hexagonal BiVC2 (P6_3mc), (0001) in-plane biaxial strain of +1.2%
functional: r²SCAN+rVV10
calculated energy gap: 0.0 eV

BiGaH6 (Fm-3m), on the lattice of BiAlH6
functional: GGA-PBEsol
calculated energy gap: 0.0 eV

anti-Ruddlesden-Popper Ba4Sb2O (I4/mmm)
functional: GGA-PBEsol
calculated energy gap: 0.8 eV

CaCuO2 (P4/mmm), +3.6% biaxial strain in the (001) plane
functional: LDA
calculated energy gap: 0.0 eV
experiment: unstrained CaCuO2 (P4/mmm): band gap 1.5 eV

orthorhombic PdNiSi2 (Pmc2_1)
functional: PW91
calculated energy gap: 0.0 eV

Fe7Co4Ni3 (P4/mmm), +2% uniaxial strain along [001]
functional: GGA-PBE
calculated energy gap: 0.0 eV

orthorhombic TiTaGe2 (Cmmm), pressurized to 5 GPa
functional: r²SCAN
calculated energy gap: 0.0 eV

t-ZrO2
functional: HSE06@PBE
calculated energy gap: 6.1 eV
experiment: band gap 5.8 eV (tetragonal)

trigonal Cd2SSe (P3m1)
functional: PBEsol+D3(BJ)
calculated energy gap: 0.5 eV

rhombohedral Pb4SSe2Te (R3m), (0001) in-plane biaxial strain of +0.5%
functional: LDA
calculated energy gap: 0.4 eV

CsCl-type RbI (Pm-3m)
functional: GW (G₀W₀@PBEsol)
calculated energy gap: 5.5 eV
experiment: RbI (rocksalt, Fm-3m): band gap 6.1 eV

tetragonal SrPbO3 (I4/mcm)
functional: vdW-DF-cx
calculated energy gap: 0.2 eV
experiment: SrPbO3 (Pnma): band gap 1.76 eV (optical)